| Crystal | Space group | Case | Method | Remark | Result | measured |
|---|---|---|---|---|---|---|
| Al2 Ca1 Ga2 | C2/m | - | rVV10 | doubtful: it includes the strain energy of another functional's geometry | ΔHf -0.26 eV per atom | - |
| ScAlO3 | R32 | - | DFT-LDA | without LO-TO splitting | highest phonon wavenumber at q = 0 (without LO–TO splitting) 692 cm⁻¹ | - |
| B4 C4 Mg1 Pb1 | P2/m | - | DFT (PBE) | - | calculated band-gap energy 0.00 eV | - |
| Ge1 Mg2 N4 Si1 | Pc | [001] axis strained uniaxially by +0.75% | DFT (PBE) | - | volume 11.5 Å3/atom | - |
| Pb3ZrTi2O9 | P4/mmm | - | DFT (PBEsol) | without LO-TO splitting | highest phonon wavenumber at q = 0 (without LO–TO splitting) 737 cm⁻¹ | - |
| C1 Ge5 Si4 | R3m | - | DFT (r2SCAN) | - | calculated band-gap energy 0.00 eV | - |
| F7 Fe1 Li4 | F4̄3m | - | DFT (PBE) | doubtful | direction-averaged hole mass mh (harmonic mean) 5.545 m₀ | - |
| C5 Er4 Ni2 | Pmm2 | - | DFT (PBE) | - | ΔHf -0.40 eV per atom | - |
| Au | I4/mmm | - | DFT (r2SCAN) | - | volume 18.0 Å3/atom | Au (Fm-3m): volume 16.88 Å³/atom (293 K, diffraction) |
| Co1 F4 Zn1 | Cmmm | - | PET-OMat-S (machine-learned potential) | - | lowest ω_opt(Γ) (< 0 if imaginary) 49.07 cm⁻¹ | - |
| Mg1 O2 Zn1 | Cmmm | - | DFT (PBEsol) | - | static relative permittivity 7.1 | - |
| Au4 Er1 Fe1 | Pmma | - | DFT (PBE) | - | ΔHf -0.23 eV per atom | - |
| Al1 Ga1 P1 Sb1 | R3m | - | PW91 | doubtful | density of states within about 0.2 eV of the Fermi energy 0.033 states/eV per atom | - |
| rock-salt TiN | - | - | DFT-LDA | without LO-TO splitting | highest phonon wavenumber at q = 0 (without LO–TO splitting) 554 cm⁻¹ | - |
| InGaAlN3 | Cmc21 | - | r2SCAN+rVV10 | - | calculated Eg (direct) 1.814 eV | - |
| GaAlN2 | P3m1 | +1.6% biaxial strain in the (0001) plane | PET-MAD-S 1.6+D3(BJ) (machine-learned potential) | - | E(ε) − E(0) 7.416 meV atom⁻¹; average in-plane stress (tensile positive) 6.706 GPa | - |